Computed values

formula  space group  system  experimental value  method  result
cubic Si3Ge5  P-43m  (001)-plane biaxial strain: -0.5%  -  CHGNet 0.3.0 (machine-learned potential)  energy relative to the unstrained structure 0.008 meV per atom; mean biaxial stress (tension positive) -0.024 GPa
tetragonal GaAl2PAs2  I-4m2  (001)-plane biaxial strain: +3%  -  PET-OMAD-S (machine-learned potential)  mean atomic volume 22.6 A^3/atom
hexagonal Ni3Pd  P-6m2  -  Ni0.75Pd0.25 (alloy, Fm-3m): saturation moment per atom = 0.59 μB  revPBE  net spin moment 0.57 μB/atom
Ti2W  Cmmm  on the lattice of Hf2W  -  GGA-PBE  computed E_gap 0.00 eV